Calculated properties

Within HSE03, a (010)-oriented GeSi2N4 surface (P21/m) (d_slab = 5.9 Å) is found to have an ionization energy of 6.81 eV.

Within PBE, Se substituting for P (site 1 of 2) in Ga3PSb2 (P3m1) (1-in-6 replacement) is found to have a calculated gap between filled and empty levels of 0.000 eV.

TiNiSi (P4/nmm) was studied in MACE-MPA-0 (machine-learned potential), where its bulk modulus equals 161 GPa.

Within MACE-MPA-0 (machine-learned potential), MnP-type WP (Pnma) is found to have a volume of 14.6 Å³ per atom. Experimentally, it has a volume of 14.39 Å³/atom (diffraction).

Ag substituting for Zn (site 1 of 2) in beta-zinc diphosphide (doped with 6.25% silver) was studied in PBE, where its lattice constant a equals 8.965 Å, its lattice constant b equals 7.339 Å, its lattice constant c equals 7.551 Å, its mean distance from the doped site to its 4 nearest neighbours equals 2.479 Å and its change in volume per atom equals 0.384 %.

a (110)-oriented RuFe2Ni surface (P4/mmm) (d_slab = 6.3 Å) was studied in r²SCAN, where its magnetic moment equals 2.15 μB per atom.

Within MACE-MPA-0 (machine-learned potential), AlIn3N4 (P-43m) is found to have a volume of 14.5 Å³ per atom.

Hf3ZrO8 (P2/m) was studied in PBE, where its lattice constant a equals 4.881 Å, its lattice constant b equals 3.246 Å and its lattice constant c equals 9.768 Å.